Calculated properties

crystal  space group  theory  volume [Å³/atom]  observed
IrF₃  No. 167  mBEEF  12.4  volume 12.13 Å³/atom (diffraction)
scheelite LuVO₄  -  PET-OMat-S+D3(BJ) (machine-learned potential)  11.3  LuVO4 (I41/amd): volume 12.80 Å³/atom (298 K, diffraction)